Computed values

Q: What does GGA-PBEsol give for MgZnTe<sub>2</sub> (P3m1, trigonal) (+2.4% biaxial strain in the (0001) plane, other dimensions held)?
A: The electron effective mass is 0.11 m0.

Task: estimate the rev-vdW-DF2 result for Si<sub>6</sub>C<sub>5</sub>Ge (P3m1, trigonal) (remark: doubtful: the average over energy may be far from the value at the Fermi level itself, and can even change the other way).
Answer: average DOS within approximately ±0.4 eV of the Fermi level 0.147 states/eV per atom

Task: estimate the r2SCAN meta-GGA result for C15 MgZn<sub>2</sub> (Fd-3m, cubic) (started as Fd-3m).
Answer: cell volume per atom 16 Å³/atom
In the lab, MgZn2 (P63/mmc) shows a volume of 16.23 Å³/atom (diffraction).

Q: What does RPBE give for Ga2Sn (P63/mmc) (remark: doubtful)?
A: The average DOS within approximately ±0.2 eV of the Fermi level is 0.359 states/eV per atom.

Task: estimate the GGA-PBEsol result for Ca<sub>2</sub>HfZrO<sub>6</sub> (P4/mmm, tetragonal).
Answer: ΔH<sub>f</sub> -3.2 eV/atom

Task: estimate the GLLB-SC result for Na<sub>2</sub>VNbO<sub>6</sub> (Fm-3m, cubic) (remark: doubtful).
Answer: electron effective mass 0.60 m0

Task: estimate the GGA-PBEsol result for SnMgSiGeN<sub>4</sub> (Cm, monoclinic) (+2% biaxial strain in the (001) plane).
Answer: cell volume per atom 13 Å³/atom

Task: estimate the GGA-PBE result for TaNbAsP (Imm2, orthorhombic) (-1% biaxial strain in the (001) plane).
Answer: average DOS within approximately ±0.2 eV of the Fermi level 0.166 states/eV per atom, strain energy E<sub>s</sub> 3.728 meV per atom and average in-plane normal stress (+ tensile, − compressive) -3.437 GPa

Q: What does GGA-PBEsol give for c-zirconia (at 6 GPa)?
A: The direction-averaged hole mass m<sub>h</sub> (harmonic mean) is 0.699 m0.

Task: estimate the r2SCAN meta-GGA result for K<sub>2</sub>MnSn<sub>2</sub>O<sub>6</sub> (C222<sub>1</sub>, orthorhombic).
Answer: maximum local spin moment 4.470 Bohr magnetons

Task: estimate the GGA-PBE result for Mn8Pd4B (Fd-3m).
Answer: net spin moment 2.4 Bohr magnetons per atom

Task: estimate the PBE+D3(BJ) result for TiSnS<sub>3</sub>Se (P3m1, trigonal) (+1.6% biaxial strain in the (0001) plane) (remark: doubtful: the gap is so narrow that the bands may be crossed or inverted).
Answer: computed smallest valence-to-conduction band gap at the same k-point 0.285 eV